First-principles data

## Ca$_2$N in #166
PBEsol, Reuss's bound, as under hydrostatic pressure results
incompressibility: 34 GPa
experiment: bulk modulus 45 GPa (synchrotron powder XRD in a diamond-anvil cell at room temperature)

## B3 BeTe
revTPSS results
incompressibility: 57 GPa
experiment: bulk modulus 66.8 GPa (zinc blende (B3), powder, 300 K)

## ZrB12 in Fm-3m
rev-vdW-DF2 results
incompressibility: 235 GPa
experiment: bulk modulus 234 GPa (from elastic constants measured at low temperature)

## rutile O$_2$Sn
r2SCAN results
incompressibility: 206 GPa
experiment: bulk modulus 212.3 GPa (rutile)

## FeGeH$_6$O$_6$ in #1
r²SCAN+rVV10 results
incompressibility: 91 GPa
experiment: FeGeH6O6 (tetragonal stottite, P42/n): bulk modulus 78.4 GPa (single crystal, 300 K, high-pressure single-crystal X-ray diffraction)

## ClOTi in #59
optB88-vdW, Reuss's bound, as under hydrostatic pressure results
incompressibility: 30 GPa
experiment: bulk modulus 31 GPa (orthorhombic layered oxyhalide, ambient-pressure phase, 300 K, synchrotron x-ray powder diffraction)

## MnP-type AsCr
LDA results
incompressibility: 174 GPa

## CGeV$_2$ MAX phase
revTPSS results
incompressibility: 199 GPa
experiment: bulk modulus 165 GPa (MAX phase)

## orthorhombic CaO$_3$Zr in #62
r2SCAN results
incompressibility: 163 GPa
experiment: bulk modulus 154 GPa

## TeYb in #225
revTPSS results
incompressibility: 44 GPa
experiment: bulk modulus 46 GPa

## perovskite F$_3$KMg in #221
BEEF-vdW results
incompressibility: 63 GPa
experiment: bulk modulus 75.1 GPa (adiabatic)

## α-B$_6$O
HSE06 results
incompressibility: 241 GPa
experiment: bulk modulus 221 GPa (ceramic, 298 K, with <1% B2O3, extrapolated to zero porosity)

## 2H-MoSe2 in P63/mmc
optB88-vdW results
incompressibility: 47 GPa
experiment: bulk modulus 45.7 GPa

## MgO$_3$Si ilmenite
PBE results
incompressibility: 188 GPa
experiment: bulk modulus 210 GPa (ilmenite, 298 K, adiabatic)

## rutile-type F$_2$Ni
BEEF-vdW results
incompressibility: 99 GPa
experiment: bulk modulus 119 GPa

## siderite (CFeO$_3$) in #167
r²SCAN0 results
incompressibility: 130 GPa
experiment: bulk modulus 120 GPa (siderite, 298 K)